DFT results

compound & space group & case & functional & remark & result & experimental value \\
\hline
Mg2SnGeO6 & R3 & pressurized to 2 GPa & PBEsol & without LO-TO splitting & ω_max(Γ) 659 1/cm & - \\
trigonal tellurium & - & biaxial ε∥ = -3%, (0001) plane & PBEsol+D3 & - & cell volume per atom 30 Å3/atom & unstrained Te (P3221): volume 33.77 Å³/atom (diffraction) \\